[GW (G0W0@PBE)] ordered GeSe0.5Te0.5 (P21/m): theoretical band gap = 0.41 eV
[revPBE+D3(BJ)] Pb4C3Ge (P-4m2), biaxially strained by -1.5% in the (001) plane (remark: doubtful): density of states within about 0.2 eV of the Fermi level = 0.171 states/eV per atom, energy relative to the unstrained cell = 2.508 meV/atom
[r2SCAN meta-GGA] YScO3 (Cm): lowest optical phonon at the zone centre (negative if imaginary) = 57.17 cm⁻¹, mean electronic relative permittivity = 4.047, long-wavelength refractive index (mean over directions) = 2.012
[GGA-PBE] Hg4GeS6 (Cc), biaxially strained by -0.75% in the (001) plane: theoretical band gap = 0.35 eV
[GGA-PBEsol] V3Ga3N8 (P-6): lattice constant a = 8.137 Å, lattice constant c = 3.135 Å, density = 4.378 g/cm³, mean distance to the nearest neighbour = 1.789 Å, shortest distance from V to its first shell of neighbours = 1.731 Å, longest distance from V to its first shell of neighbours = 1.864 Å
[GGA-PBEsol] ordered Mg0.5Cd0.25Zn0.25Se (Cm) (remark: doubtful: it includes the strain energy of another functional's geometry): formation energy = -0.89 eV per atom
[GGA-PBE] V2Al (P42/mnm), -1.2% biaxial strain in the (001) plane: lattice constant a = 9.279 Å, lattice constant c = 4.801 Å, density = 5.177 g/cm³, mean distance to the nearest neighbour = 2.474 Å, shortest distance from Al to its first shell of neighbours = 2.544 Å, longest distance from Al to its first shell of neighbours = 2.859 Å
[GGA-PBEsol] ZnMnTe2 (P-4m2), biaxially strained by -0.75% in the (001) plane: lattice constant a = 4.253 Å, lattice constant c = 6.250 Å, density = 5.517 g/cm³, mean distance to the nearest neighbour = 2.633 Å, shortest distance from Te to its first shell of neighbours = 2.627 Å, longest distance from Te to its first shell of neighbours = 2.650 Å
[r2SCAN meta-GGA] Ga2InScO6 (R3) (remark: doubtful): hole mass (harmonic mean over directions) = 1.875 m_e
[GGA-PBEsol] NiRu3 (Pmmm): lattice constant a = 2.642 Å, lattice constant b = 3.706 Å, lattice constant c = 5.182 Å, density = 11.85 g/cm³, mean distance to the nearest neighbour = 2.551 Å, shortest distance from Ru to its first shell of neighbours = 2.512 Å
[SevenNet-0 (machine-learned potential)] AgHgO (P4/mmm): volume = 18.3 Å³ per atom
[GGA-PBE] Al9Ni6La5 (R-3m): volume = 20.0 Å³ per atom
[GGA-PBEsol] zinc-blende CdO, +1.5% biaxial (001) strain at constant perpendicular cell length: mean distance to the nearest neighbour = 2.219 Å, shortest distance from O to its first shell of neighbours = 2.219 Å, longest distance from O to its first shell of neighbours = 2.219 Å
[GGA-PBE] NaSnSb (P63mc): elastic constant C44 = 10.69 GPa, Poisson's ratio (Hill average) = 0.274, longitudinal speed of sound in a polycrystal = 2.888 km/s, transverse speed of sound in a polycrystal = 1.611 km/s, elastic Debye temperature = 167.3 K
[GGA-PBEsol] HfN (P-6m2): density = 13.58 g/cm³, mean distance to the nearest neighbour = 2.285 Å, lattice constant a = 3.068 Å, lattice constant c = 2.888 Å, shortest distance from Hf to another atom = 2.285 Å; vs experimental value: HfN (NaCl type, Fm-3m): density 13.8 g/cm³ (X-ray density)
[DFT-LDA] TlCsBr3 (Pm-3m): theoretical band gap = 0.00 eV
[r2SCAN meta-GGA] TiNb (Cmmm): theoretical band gap = 0.00 eV
[HSE06@PBE] GaRbF4 (I-4m2): theoretical smallest direct gap = 7.623 eV
[PET-OMAD-S (machine-learned potential)] NbTi3C4 (Pmmm), -1.2% biaxial strain in the (001) plane: energy relative to the unstrained cell = 4.916 meV/atom, mean in-plane stress, positive in tension = -6.590 GPa
[GGA-PBEsol] CaMgTe2Se8 (I-4), at 4 GPa: density of states within about 0.4 eV of the Fermi level = 0.430 states/eV per atom
[vdW-DF] BiInNi2 (Pmm2), external pressure of 4 GPa: volume = 18.6 Å³ per atom
[PBE+D3(BJ)] Bi2Sr2CdCu2O8 (I4/mmm): volume = 14.4 Å³ per atom
[GGA-PBE] NbBiO4 (Pnna) (remark: doubtful: it includes the strain energy of another functional's geometry): formation energy = -2.06 eV per atom
[GGA-PBE] MgCs3Cl5 (I4/mcm): electron effective mass = 0.42 electron masses
[MACE-MPA-0 (machine-learned potential)] Cu3Ni2 (C2/m), biaxially strained by -1% in the (001) plane: volume = 11.4 Å³ per atom
[PET-OMAD-S (machine-learned potential)] WSe2, sheet: mean in-plane Young's modulus of the sheet = 116.9 N/m
[DFT-LDA] L12 AgPt3, biaxially strained by +1% in the (110) plane: density of states within about 0.2 eV of the Fermi level = 0.866 states/eV per atom, energy relative to the unstrained cell = 3.424 meV/atom, mean in-plane stress, positive in tension = 3.748 GPa
[GGA-PBE] bcc Bi: density = 11.02 g/cm³, mean distance to the nearest neighbour = 3.445 Å, lattice constant a = 3.978 Å, shortest distance from Bi to another atom = 3.445 Å; vs experimental value: Bi (phase not stated): density 9.8 g/cm³ (solid phase)
[HSE06@PBE] ordered In0.5Ga0.5N (R-3m): theoretical band gap = 1.54 eV; vs experimental value: In0.5Ga0.5N (alloy, wurtzite, P63mc): band gap 1.75 eV (film, 295 K, optical absorption)
[rVV10] ordered Sn0.5Ge0.5Se (Pmn21): lowest optical phonon at the zone centre (negative if imaginary) = 25.11 cm⁻¹
[PBEsol+D3(BJ)] In3As2Sb (P3m1) (remark: doubtful: it includes the strain energy of another functional's geometry): formation energy = -0.06 eV per atom
[PBE+D3(BJ)] AlPS4 (I222) (remark: without LO-TO splitting): highest zone-center phonon = 577 cm⁻¹